formula; symmetry; case; experiment; functional; remark; top optical phonon [cm-1]
hcp zinc metal; -; -; highest zone-centre phonon = 4.57 THz (hcp, 80 K, Γ3+ mode); PET-OMAD-S (machine-learned potential); without LO-TO splitting; 162
AlYScN3; P3m1; -; -; MACE-MPA-0 (machine-learned potential); without LO-TO splitting; 649
Pd2YSi2; I4/mmm; -; -; GGA-PBEsol; without LO-TO splitting; 452
CuGeP2; I-42d; -; -; GGA-PBEsol; without LO-TO splitting; 357
3R-RhCuO2; -; -; -; PET-OMAD-S (machine-learned potential); without LO-TO splitting; 694
common salt (NaCl); -; 4 GPa; NaCl (Fm-3m): highest zone-centre phonon = 164 cm⁻¹ (film, far-infrared transmission); GGA-PBEsol; "doubtful; without LO-TO splitting"; 223
ZrCO4; I4_1/amd; -; -; PET-OMAD-S (machine-learned potential); without LO-TO splitting; 980
chlorargyrite (silver monochloride); -; -; highest zone-centre phonon = 105 cm⁻¹ (290 K, far-infrared reflection); GGA-PBEsol; without LO-TO splitting; 118
CuAgSi; P6_3/mmc; -; -; GGA-PBEsol; without LO-TO splitting; 275
hcp elemental cadmium; -; -; -; GGA-PBEsol; without LO-TO splitting; 115
ordered AlAs0.5Sb0.5; P-4m2; (001) plane strained biaxially by -1%; -; PBEsol+SOC; without LO-TO splitting; 361
α-quartz silicon(IV) oxide; P3_121; (0001) plane strained biaxially by +1.5%; unstrained SiO2 (P3221): highest zone-centre phonon = 1157 cm⁻¹ (1.5 K, infrared reflectivity fit); GGA-PBEsol; without LO-TO splitting; 1145
Sn2Ir; Fm-3m; -; -; GGA-PBEsol; without LO-TO splitting; 152
ordered Sc0.5Al0.5N; P-4m2; (001) plane strained biaxially by -2.4%; -; PET-MAD-S 1.6+D3(BJ) (machine-learned potential); without LO-TO splitting; 722
NaCl-type yttrium monoselenide; -; -; -; LDA; without LO-TO splitting; 220
SnHgS2; P-4m2; -; -; LDA; without LO-TO splitting; 246
TaTiGe2; P4/mmm; -; -; MACE-MPA-0 (machine-learned potential); without LO-TO splitting; 254
L12 Rh3Nb; -; -; -; GGA-PBEsol; without LO-TO splitting; 221
titanium(III) nitride (TiN); -; -; -; PET-OMAD-S (machine-learned potential); without LO-TO splitting; 534
kotulskite (palladium monotelluride); P6_3/mmc; -; -; rev-vdW-DF2; without LO-TO splitting; 165
L12 Ni3Ge; -; 4 GPa; -; GGA-PBEsol; without LO-TO splitting; 310
WZrC2; P-6m2; -; -; GGA-PBEsol; without LO-TO splitting; 744
breithauptite (NiSb); P63/mmc; at 20 GPa; -; GGA-PBEsol; without LO-TO splitting; 342
AlPSe4; I-4; -; -; vdW-DF-C09; without LO-TO splitting; 409
Cu2SrSe2; I4/mmm; -; -; GGA-PBEsol; without LO-TO splitting; 187
CsCl-type AgLi; -; -; -; GGA-PBE; without LO-TO splitting; 311
CaZnO2; I41/amd; -; -; rigid-ion Morse (force field); without LO-TO splitting; 609
TaAlCN; P3m1; -; -; GGA-PBEsol; without LO-TO splitting; 730
rocksalt lithium iodide; -; ε_[001] = -2%, uniaxial; LiI (Fm-3m): highest zone-centre phonon = 144 cm⁻¹ (film, far-infrared transmission); GGA-PBEsol; without LO-TO splitting; 205
LaBa2SbO6; R-3; -; -; GGA-PBEsol; without LO-TO splitting; 707
cadmium carbodiimide (CdCN2); R-3m; 20 GPa; -; GGA-PBEsol; without LO-TO splitting; 2197
hcp yttrium; -; -; -; r²SCAN; without LO-TO splitting; 160